HSE predicts that B20 RuGe in P213 has a theoretical minimum vertical gap between the valence and conduction bands of 0.70 eV. In experiments on it, the band gap is 0.15 eV (B20 cubic, ceramic, electrical resistivity).
HSE predicts that AgZn2InS4 in I-4 has a theoretical energy gap of 2.10 eV. In experiments on Ag0.5In0.5ZnS2 (alloy), the optical gap is 1.95 eV (solid solution of ZnS and AgInS2).
r²SCAN+rVV10 predicts that a (1 0 0)-oriented orthorhombic Ba5Sb2O2 surface in Ima2 has an E_surf of 0.50 J/m^2.
r²SCAN predicts that orthorhombic Hg2PmTe in Cmcm has a ρ(300 K) for 8 nm × 8 nm wire from r2SCAN of 52.8 uOhm cm.
HSE predicts that LaGaOS2 in Pbcm has a theoretical energy gap of 3.04 eV. Experiment gives it a band gap of 3.0 eV (diffuse reflectance).
Boltzmann equation in the hybrid HSE06+D3 gives rhombohedral Al2Mg3Se6 in R-3m (temperature: 300, grain: 20) (remark: relaxed again to a volume 8% smaller than its try's) a HSE06-BTE ⟨κ_l⟩ at room temperature of 6.05 W/mK, an average fractional linewidth Γ/ω at room temperature from the HSE06 phonon BTE of 1.70 %, a ratio of coherences' conductivity κ_C to total lattice thermal conductivity at room temperature (Boltzmann equation, HSE06) of 2.98 % and an average lattice thermal conductivity at room temperature for a grain size of 20 nm (HSE06) of 2.56 W/mK.
strained cells' stresses (r²SCAN) gives cubic IrSbTe in P213 (temperature: 600, bands: hse06, carriers: holes, doping: 19) a longitudinal elastic stiffness given to AMSET of 252 GPa.
HSE predicts that monoclinic BaTe3O7 in P21/c has a magnetic moment per atom of 0.00 μB/atom.
G0W0 from r²SCAN predicts that warwickite-type MgScO4B has a theoretical minimum direct band gap (G0W0+SOC) of 7.79 eV and a theoretical ΔE_g (direct minus fundamental, SOC-corrected G0W0) of 0.00 eV.
derived from AMSET without the carriers' screening of phonons (r²SCAN's bands fitted to HSE06's, with spin-orbit coupling), and from the phonons' Boltzmann equation (r²SCAN) gives monoclinic Ga2Cu2TeSe3 in C2 a peak p-type ZT at 600 K with the lattice thermal conductivity scaled from 300 K of 0.315.
r²SCAN+rVV10 predicts that the (100) surface of NdBi3S6 in P21/m has an E_surf of 0.44 J/m^2.
HSE gives rhombohedral Ag3PmTe3 in R-3 (remark: 4f levels left out) a theoretical minimum vertical gap between the valence and conduction bands of 1.82 eV and a theoretical E_g^SOC of 1.53 eV.